DFT results

* NbSnS2Se2 in P-3m1, (0001) in-plane biaxial strain of -2.4%: r²SCAN density of states within about 0.2 eV of the Fermi energy 0.330 states/eV per atom
* RuNiCuGa in F-43m: rVV10 density of states within about 0.2 eV of the Fermi energy 1.098 states/eV per atom, Fermi velocity averaged over the Fermi surface 2.620 10⁵ m/s, G_Hill 56.34 GPa, VRH Young's modulus 152.8 GPa, C11 207.9 GPa, C12 161.6 GPa
* BaLa2Hg3 in P4/mmm, at the lattice parameters of CaLa2Hg3: r2SCAN+D3(BJ) density of states within about 0.2 eV of the Fermi energy 0.919 states/eV per atom
* Ti2SnN in R-3m: HSE density of states within about 0.2 eV of the Fermi energy 0.478 states/eV per atom, Fermi velocity averaged over the Fermi surface 5.378 10⁵ m/s
* Co3Si in P63/mmc: HISS density of states within about 0.2 eV of the Fermi energy 0.433 states/eV per atom
* NbCoGa2 in P4/mmm: PBEsol+SOC density of states within about 0.2 eV of the Fermi energy 0.492 states/eV per atom, max. atomic spin moment m_s 0.405 μB, highest atom-resolved orbital moment m_L in absolute value 0.020 μB
* Hf4O2AsTe in P-6m2: HSE density of states within about 0.2 eV of the Fermi energy 0.512 states/eV per atom
* SrPdRuGe2 in I-4m2: AM05 density of states within about 0.2 eV of the Fermi energy 0.351 states/eV per atom
* NbTa3 in P42/mmc, at the lattice parameters of NbW3: GGA-PBEsol density of states within about 0.2 eV of the Fermi energy 1.147 states/eV per atom
* Ba2Ga in I4/mcm: DFT-LDA density of states within about 0.2 eV of the Fermi energy 1.068 states/eV per atom
* zincblende CoN, under 12 GPa pressure: WC density of states within about 0.2 eV of the Fermi energy 0.689 states/eV per atom, Fermi velocity averaged over the Fermi surface 5.123 10⁵ m/s
* Hf3Al2B4 in R32, -0.8% uniaxial strain along [1-100]: HSE density of states within about 0.2 eV of the Fermi energy 0.111 states/eV per atom, E_strain 0.759 meV/atom, tension-positive uniaxial stress -2.497 GPa
* A15 V3Si in Pm-3n, -3% uniaxial strain along [110]: GGA-PBEsol density of states within about 0.2 eV of the Fermi energy 1.327 states/eV per atom, E_strain 3.431 meV/atom, tension-positive uniaxial stress -4.918 GPa
* In3Al2NSb4 in R3m: r²SCAN density of states within about 0.2 eV of the Fermi energy 0.133 states/eV per atom
* SrCa2LaRh in P4/mmm: r2SCAN+rVV10 density of states within about 0.2 eV of the Fermi energy 0.784 states/eV per atom
* ZrPtGa in P63/mmc, uniaxial strain ∥ [11-20]: +1.5%, transverse dimensions constant: GGA-PBEsol density of states within about 0.2 eV of the Fermi energy 0.538 states/eV per atom, E_strain 3.678 meV/atom, tension-positive uniaxial stress 4.436 GPa
* BaCu2Al in R-3m, +1.5% uniaxial strain parallel to [0001]: optB86b-vdW density of states within about 0.2 eV of the Fermi energy 0.519 states/eV per atom, Fermi velocity averaged over the Fermi surface 5.725 10⁵ m/s
* MgPd3Au2 in P-3m1, on the lattice of MgPd3Cu2: r2SCAN+rVV10 density of states within about 0.2 eV of the Fermi energy 0.182 states/eV per atom
* YNiGa2 in R-3m, at the lattice parameters of YNiSi2: GGA-PBEsol density of states within about 0.2 eV of the Fermi energy 0.446 states/eV per atom, Fermi velocity averaged over the Fermi surface 5.154 10⁵ m/s, direction-averaged ω_p 4.765 eV, basal-plane Drude plasma energy ħω_p 5.447 eV, intraband plasma frequency ω_p (E ∥ c) 2.963 eV, (ρλ)_avg over directions 13.20 10⁻¹⁶ Ω m²
* tetrataenite (NiFe), (110) in-plane biaxial strain of +1%: HSE03 density of states within about 0.2 eV of the Fermi energy 0.355 states/eV per atom, spin polarisation in the vicinity of the Fermi level -38.21 %, max. atomic spin moment m_s 3.426 μB, E_strain 13.37 meV/atom, mean in-plane normal stress in the tension-positive convention 3.678 GPa; vs expt.: unstrained NiFe (alloy, Fm-3m): ordered moment = 2.6 μB (for Fe, neutron diffuse scattering)
* CsAgAsCl6 in C2: optB88-vdW (remark: doubtful: the average over energy may be far from the value at the Fermi level itself, and can even change the other way) density of states within about 0.2 eV of the Fermi energy 0.555 states/eV per atom
* Hf3Te in Pm-3n: GGA-PBEsol density of states within about 0.2 eV of the Fermi energy 1.104 states/eV per atom
* Zr4InAl in P-6m2: r²SCAN density of states within about 0.2 eV of the Fermi energy 0.945 states/eV per atom
* ScNiSn in F-43m: r²SCAN density of states within about 0.2 eV of the Fermi energy 0.983 states/eV per atom, Fermi velocity averaged over the Fermi surface 3.123 10⁵ m/s, G_Hill 47.33 GPa, VRH Young's modulus 123.2 GPa, C11 187.9 GPa, C12 61.41 GPa
* Ti5ZnAl4 in P4/mmm: r2SCAN+rVV10 density of states within about 0.2 eV of the Fermi energy 0.861 states/eV per atom
* Sc4PdAg3 in P4/mmm: GGA-PBEsol density of states within about 0.2 eV of the Fermi energy 0.831 states/eV per atom, G_Hill 31.14 GPa, VRH Young's modulus 84.52 GPa, C11 124.9 GPa, C12 85.32 GPa, C13 87.39 GPa
* AgHg2GaO4 in I-42m: MS1 density of states within about 0.2 eV of the Fermi energy 0.314 states/eV per atom
* Au2AgZn in P4/mmm: HSE density of states within about 0.2 eV of the Fermi energy 0.244 states/eV per atom, Fermi velocity averaged over the Fermi surface 11.96 10⁵ m/s
* WPd2Ag in P4/mmm, (001) in-plane biaxial strain of -0.75%: HSE density of states within about 0.2 eV of the Fermi energy 0.354 states/eV per atom, Fermi velocity averaged over the Fermi surface 7.061 10⁵ m/s, E_strain 2.059 meV/atom, mean in-plane normal stress in the tension-positive convention -2.283 GPa
* AuCd-type NbPt, +1.6% uniaxial strain parallel to [001]: optB86b-vdW density of states within about 0.2 eV of the Fermi energy 0.875 states/eV per atom, Fermi velocity averaged over the Fermi surface 3.982 10⁵ m/s, E_strain 3.867 meV/atom, tension-positive uniaxial stress 4.931 GPa
* TaMo8 in I4/mmm, +1.5% shear strain between [001] and [100]: v2-sregTM density of states within about 0.2 eV of the Fermi energy 0.516 states/eV per atom
* VMoS2Se2 in P-6m2: r2SCAN+rVV10+SOC density of states within about 0.2 eV of the Fermi energy 0.262 states/eV per atom, max. atomic spin moment m_s 1.035 μB, highest atom-resolved orbital moment m_L in absolute value 0.006 μB